NaTi$_2$Cl$_6$ (C2/m) | r²SCAN+U+rVV10 | density 2.63 g/cm³
BaSnS$_2$ (P2$_1$/c) | PBE | volume 30.4 Å³ per atom [experimental value: volume = 28.57 Å³/atom (diffraction)]
PtIrSbTe2 (Pna21) | r²SCAN+rVV10 | formation energy -0.32 eV per atom
Hf$_3$Co$_2$PdSn$_3$ (P$\bar{6}$2m) | r2SCAN | volume 18.1 Å³ per atom
Ti$_2$GaC MAX phase (P6$_3$/mmc) | r2SCAN | density 5.38 g/cm³ | energy above competing phases -25 meV/atom | states at Fermi level 0.33 per eV per atom
Ni$_7$Be$_3$Zn$_2$ (P4/mmm) | r2SCAN | density 7.94 g/cm³ | energy above competing phases 26 meV/atom | cohesive energy 4.20 eV/atom | states at Fermi level 0.45 per eV per atom
CeTiS$_2$ (P$\bar{3}$m1) | PBE | formation energy -1.54 eV per atom
Rb$_3$Mn$_2$Cl$_7$ (I4/mmm) | r²SCAN+rVV10 | net magnetic moment 0.00 μB per atom
Rb$_2$Hg$_3$O$_4$ (Ibam) | r2SCAN | formation energy -0.78 eV per atom
Li$_4$EuYbO$_4$ (P$\bar{3}$m1) | r2SCAN | net magnetic moment 0.73 μB per atom
Cs2AgAuO2 (Fmmm) | r2SCAN | volume 27.1 Å³ per atom
LaRhP (I41md) | r2SCAN | mismatch between the filled Rh d states and copper's 0.60 eV
KFeF$_4$ (Cmcm) | r2SCAN | formation energy -2.83 eV per atom
RbGe$_2$Br$_5$ (Ama2) | HSE06 | calculated least direct gap 3.11 eV
AgAlCl$_4$ (P2$_1$/c) | r²SCAN+rVV10 | volume 25.0 Å³ per atom
O1-LiTiS$_2$ | HSE06 | net magnetic moment 0.00 μB per atom